| Formula | Symmetry | System | experiment | Theory | Remark | Result |
|---|---|---|---|---|---|---|
| orthorhombic Ge₅Si | Imm2 | - | - | DFT-PBEsol | - | energy of formation 0.0 eV per atom |
| orthorhombic NiSi | Pmmn | (0 1 0) facet, d_slab = 6.5 Å | - | SevenNet-l3i5 (machine-learned potential) | doubtful | surface energy 1.6 J/m² |
| orthorhombic Mg₅SSe₃Te | Imm2 | (1 0 0) facet, d_slab = 6.4 Å | - | TPSS | - | electron affinity 3.2 eV |
| MoSSe | - | point defect Ta_{Mo} in a sheet, sublattice concentration 1/12 | - | DFT-PBE | - | lattice constant a 3.271 Å; height between the outermost atoms 3.233 Å; mean distance from the doped site to its 6 nearest neighbours 2.522 Å; change in area per atom 1.338 % |
| orthorhombic GeS | - | 2D slab, 1 monolayer | GeS (Pnma): electron affinity = 4.11 eV (photoemission ionisation energy minus band gap) | HSE06@PBE | - | electron affinity 3.0 eV |
| rhombohedral Ca₂N | R-3m | (11-20) facet, d_slab = 7.2 Å | - | DFT-PBE | - | mean distance to the nearest neighbour 2.242 Å; distance between the film's outermost nuclei 5.428 Å; shortest distance between two atoms 2.194 Å |
| trigonal TiSiC₂ | P3m1 | point defect C_{Si}⁰, 36 atoms/cell | - | DFT-PBEsol | - | calculated widest gap near the Fermi level 0.848 eV; calculated gap between filled and empty levels 0.848 eV |
| B20 CoGe | - | point defect In_{Ge}, sublattice concentration 1/16 | - | DFT-PBEsol | - | lattice constant a 4.602 Å; mean distance from the doped site to its 13 nearest neighbours 2.704 Å; change in volume per atom 1.711 % |
| MnP-type PtGe | - | - | - | DFT-r2SCAN | - | density of states within about 0.2 eV of the Fermi level 0.222 states/eV per atom |
| GaAl2As3 | I-4m2 | (100) surface, 4.1 Å film | - | revPBE | - | ionization potential 5.3 eV |
| clinopyroxene MgGeO₃ | C2/c | - | MgGeO3 (phase not stated): formation enthalpy = -1208.3 kJ/mol (298 K) | DFT-PBE | - | energy of formation -2.2 eV per atom |
| trigonal Nb₂Mo₂S₅Se₃ | P3m1 | - | - | rev-vdW-DF2 | doubtful | density of states within about 0.4 eV of the Fermi level 0.388 states/eV per atom |